Simulation summary

At the MACE-MPA-0 (machine-learned potential) level, SnZnSSe (No. 160) (remark: doubtful: it relaxed to a cell whose proportions differ from the given one's by over 8%) shows a formation energy of -0.48 eV per atom.
At the PBE+U level, NaCaNiF6 (P-31c) shows an atomic volume of 13.7 Å³ per atom.
Experimentally, unstrained NaTaO3 (orthorhombic, Pnma) has a band gap of 4.1 eV (direct). According to GW (G₀W₀@PBE), cubic NaTaO3 (Pm-3m) (-1.5% uniaxial strain along [001]) has a calculated VBM–CBM gap of 3.43 eV.
According to revPBE, TaNbVN3 (P-6m2) (P-6m2 order with 14% unlike pairs) (remark: doubtful: it includes the strain energy of another functional's geometry) has an E − E(P3m1 ordering) of -0.307 meV/atom.
At the MACE-MPA-0+D3(BJ) (machine-learned potential) level, GeC3O8 (C2) shows an atomic volume of 9.2 Å³ per atom.
Experiment gives BaCuAs (P63/mmc) at ambient pressure a = 4.372 Å (X-ray diffraction). At the r2SCAN level, BaCuAs (No. 194) (at 1 GPa) shows an a of 4.318 angstrom, a c of 9.176 angstrom, a crystal density of 6.181 g/cc, a mean nearest-neighbour (NN) spacing of 2.791 angstrom and an average As-site bond length (3 nearest neighbors) of 2.493 angstrom.
According to PBEsol, InTlBi2 (P3m1) has a crystal density of 7.821 g/cc, a mean nearest-neighbour (NN) spacing of 2.931 angstrom, an a of 4.793 angstrom, a c of 7.866 angstrom and an average Tl-site bond length (4 nearest neighbors) of 2.956 angstrom.
At the PBE level, GaAlO3 (Cm) shows a shortest Al nearest-neighbour distance of 1.791 angstrom and a d_max from Al to its first coordination shell of 2.027 angstrom.